First-principles data

Within DFT-PBEsol, Cd₃Ga₃As₃SeS₂ (Cm) is found to have a mean atomic volume of 24 Å³ per atom.
the Mg-Al compound MgAl (Cmcm) was studied in PET-OMAD-S (machine-learned potential), where its mean atomic volume equals 19 Å³ per atom.
Within SevenNet-l3i5 (machine-learned potential), the Ag-Pd-Ga-Al compound Ag₄Pd₂GaAl (P6̄m2) is found to have a mean atomic volume of 18 Å³ per atom.
BaSr₃O₄ (barium strontium oxide) (Pm3̄m) (-1% biaxial strain in the (001) plane) was studied in DFT-HSE06, where its mean atomic volume equals 18 Å³ per atom.
La2YMg (Pmmm) was studied in DFT-PBEsol, where its mean atomic volume equals 31 Å³ per atom.
SrCu₂SiTe₄ (I222) was studied in DFT-PBEsol (remark: doubtful: it relaxed to a cell whose proportions differ from the given one's by over 8%), where its mean atomic volume equals 28 Å³ per atom.
Within AM05, TiNbO₄ (titanium niobium oxide) (I4̄m2) is found to have a mean atomic volume of 12 Å³ per atom.
Sc2IrCo (Fm-3m) was studied in DFT-r2SCAN, where its mean atomic volume equals 16 Å³ per atom.
MoSn2 (I4/mcm) was studied in OFR2, where its mean atomic volume equals 20 Å³ per atom.
Hf2Zr2O (P-3m1) was studied in DFT-r2SCAN, where its mean atomic volume equals 19 Å³ per atom.
Within MS2, NbS (niobium sulfide) (P6̄m2) is found to have a mean atomic volume of 15 Å³ per atom. Measurements on it find a volume of 15.55 Å³/atom (diffraction).
Within MACE-MPA-0 (machine-learned potential), RbBa₂TaO₅ (rubidium barium tantalum oxide) (Immm) is found to have a mean atomic volume of 19 Å³ per atom.
rhombohedral perovskite KNbO₃ was studied in AM05, where its mean atomic volume equals 13 Å³ per atom. Measurements on KNbO3 (P4mm) find a volume of 12.98 Å³/atom (diffraction).
Within DFT-r2SCAN, L12 Pt₃Sn (Pm3̄m) (+1% biaxial strain in the (111) plane) is found to have a mean atomic volume of 16 Å³ per atom. When unstrained Pt3Sn (Pm-3m) is measured, the volume is 16.00 Å³/atom (diffraction).
Y₄Se₃SCl₄ (Fmm2) was studied in vdW-DF3-opt1, where its mean atomic volume equals 27 Å³ per atom.
Within r2SCAN+D3(BJ), HfSeS (P3m1) (1 + 1 superlattice) is found to have a mean atomic volume of 24 Å³ per atom.
Within PET-MAD-S 1.6 (machine-learned potential), ZrSnGe₂O₈ (Imm2) is found to have a mean atomic volume of 11 Å³ per atom.
Within PET-OMAD-S (machine-learned potential), Ca₂SnSe₃ (calcium tin selenide) (Immm) is found to have a mean atomic volume of 26 Å³ per atom.
Within DFT (LDA), AgHg2InSe2S2 (Fmm2) is found to have a mean atomic volume of 26 Å³ per atom.
Within r2SCAN+D3(BJ), InSbS₃ (C2/m) is found to have a mean atomic volume of 24 Å³ per atom.
Ga₃AsSb₂ (P3m1) was studied in DFT-r2SCAN, where its mean atomic volume equals 27 Å³ per atom.
HgGaSeI (P3m1) was studied in PBEsol+D4, where its mean atomic volume equals 28 Å³ per atom.
TiRu2Al3 (Pm) was studied in DFT-r2SCAN, where its mean atomic volume equals 15 Å³ per atom.
Au₂CdSiSeS₂Te (Cm) was studied in DFT-r2SCAN, where its mean atomic volume equals 25 Å³ per atom.
Within DFT-r2SCAN, Hg4SSe3 (Cm) is found to have a mean atomic volume of 29 Å³ per atom.
the Ca-In-Ga compound CaIn₂Ga₂ (P3̄m1) was studied in OFR2, where its mean atomic volume equals 25 Å³ per atom.
ZrRuS (F-43m) was studied in PET-OMat-S (machine-learned potential), where its mean atomic volume equals 18 Å³ per atom.
Within DFT-r2SCAN, the Hf-Nb-Ag compound HfNbAg (P4/nmm) is found to have a mean atomic volume of 19 Å³ per atom.
Within DFT-r2SCAN, the Zn-Sc-Os compound Zn₃Sc₂Os (P4/mmm) is found to have a mean atomic volume of 17 Å³ per atom.
Ga₂AlP₃ (gallium aluminum phosphide) (P3m1) (+2% biaxial strain in the (0001) plane) was studied in PBEsol+D3(BJ), where its mean atomic volume equals 21 Å³ per atom.
the Y-Ti-Ag compound YTiAg₄ (Cmmm) was studied in PET-OMat-S (machine-learned potential), where its mean atomic volume equals 19 Å³ per atom.
Within DFT-r2SCAN, MgZnCdO₃ (magnesium zinc cadmium oxide) (P1) is found to have a mean atomic volume of 13 Å³ per atom.